Q: What does TM give for CoNi5Cu10 (Cmmm) (remark: doubtful: it includes the strain energy of another functional's geometry)?
A: The E_f is 0.1 eV per atom.

Q: What does SCAN give for ordered MgS0.25Se0.5Te0.25 (C222) (C222-type ordering) (remark: doubtful: it includes the strain energy of another functional's geometry)?
A: The E_f is -1.4 eV per atom.

Q: What does rMS-RPBEl give for ordered LaIn0.25Ga0.75O3 (P-1) (remark: doubtful: it includes the strain energy of another functional's geometry)?
A: The E_f is -2.5 eV per atom.

Q: What does DFT (r2SCAN) give for Pt2AgCu4 (R3m)?
A: The E_f is -0.1 eV per atom.

Q: What does MS-PBEl give for RbCuFeTe2 (I-4m2) (remark: not the ground state; doubtful: it includes the strain energy of another functional's geometry)?
A: The E_f is -0.4 eV per atom.

Task: estimate the MACE-MPA-0+D3(BJ) (machine-learned potential) result for a two-dimensional structure of NpTeO5.
Answer: E_f -2.0 eV per atom

Task: estimate the DFT-PBEsol result for UAs (P63/mmc).
Answer: E_f 0.0 eV per atom
Experiment gives UAs (Fm-3m) a formation enthalpy of -234.3 kJ/mol (298.15 K, National Bureau of Standards selected thermochemical value).

Task: estimate the PET-MAD-S 1.6+D3(BJ) (machine-learned potential) result for C4H6Cl10Ge4 (P-1).
Answer: E_f -0.6 eV per atom

Q: What does r²SCAN+rVV10 give for AgScS2 (P3m1)?
A: The E_f is -1.5 eV per atom.

Task: estimate the SOGGA result for Sn5Se5S (Cm).
Answer: E_f -0.4 eV per atom

Task: estimate the DFT (r2SCAN) result for Ba3Bi2Sb4 (C2/c) (remark: doubtful: it includes the strain energy of another functional's geometry).
Answer: E_f -0.7 eV per atom

Task: estimate the PET-OMAD-S (machine-learned potential) result for ordered TiTaSe3.5Te0.5 (Pm) (remark: doubtful: it includes the strain energy of another functional's geometry).
Answer: E_f -0.9 eV per atom